Relaxed structures from a DFT study of Si on La's site in LaAlO3 (R-3c)

They can include metastable forms and reference structures, such as a clean host or a free molecule. Learned potentials proposed many of the starting structures, and made any amorphous part.

A periodic cell (Al16La15O48Si, charge -1), relaxed in DD-RSH-CAM with forces of up to 0.12 eV/Å left:
80
Lattice="-5.3688 3.0997 8.7405 -5.3688 -3.0997 -8.7405 0 -6.1993 8.7405" pbc="T T T"
Si -5.145 -3.854 -5.711
Al -8.006 -1.577 -4.398
Al -2.715 -1.577 -4.379
O -4.008 -2.302 -3.242
O -5.46 -4.765 -3.116
O -6.839 -2.345 -3.13
Al -5.358 -3.107 -2.232
La -5.36 -6.194 -1.063
O -3.916 -3.838 -1.144
La -8.043 -1.567 -1.144
O -5.303 -1.522 -1.121
La -2.722 -1.525 -1.136
O -6.611 -3.833 -0.927
Al -5.383 -0.008 -0.006
O -6.942 -0.765 0.888
O -1.588 -0.673 0.86
O -5.462 -7.669 0.984
O -4.125 -5.398 0.987
La -5.346 -3.139 1.074
O -2.681 -3.115 1.14
O -6.825 -5.425 1.195
O -8.211 -3.123 1.168
O -4.234 -0.898 1.215
O -9.716 -0.883 1.413
Al -5.374 -6.254 2.2
Al -7.988 -1.551 2.196
Al -2.682 -1.492 2.154
O -0.999 -2.073 3.045
O -6.558 -2.299 3.121
O -3.879 -6.863 3.181
O -7.832 0.035 3.236
O -2.796 0.037 3.231
La -8.006 -4.695 3.289
La -2.727 -4.696 3.264
O -5.277 -4.624 3.252
La -5.338 0.018 3.291
O -6.699 -6.833 3.387
O -3.797 -2.383 3.441
O -9.331 -2.135 3.483
Al -10.724 -3.132 4.428
Al -5.355 -3.113 4.372
O -1.514 -3.835 5.209
O -6.862 -3.831 5.308
La -5.361 -6.326 5.396
La -2.63 -1.511 5.447
O -4.124 0.798 5.364
O -8.133 -6.227 5.505
O -2.77 -6.205 5.486
O -5.435 -1.561 5.451
La -8.045 -1.482 5.51
O -9.534 -3.977 5.579
O -4.181 -3.947 5.607
O -6.775 0.757 5.582
Al -2.681 -4.647 6.54
Al -5.352 -0.009 6.547
Al -8.04 -4.668 6.561
O -1.167 -5.369 7.434
O -6.54 -5.363 7.491
O -3.911 -0.751 7.532
La -5.362 -3.164 7.614
O -8 -3.105 7.626
O -2.558 -3.071 7.585
O -6.603 -0.833 7.737
O -5.282 1.536 7.689
O -3.864 -5.424 7.843
O -9.225 -5.514 7.861
Al -8.051 -1.57 8.748
Al -2.678 -1.56 8.732
Al -0.055 -6.179 8.757
O -4.149 -2.367 9.656
La -5.378 -0.12 9.745
La -8.098 -4.666 9.897
O -5.484 -4.706 9.882
La -2.623 -4.656 9.896
O -6.819 -2.386 9.932
Al -5.371 -3.11 10.921
O -3.944 -3.8 11.928
O -5.251 -1.455 11.939
O -6.591 -3.828 12.172
La -5.359 -3.149 14.197
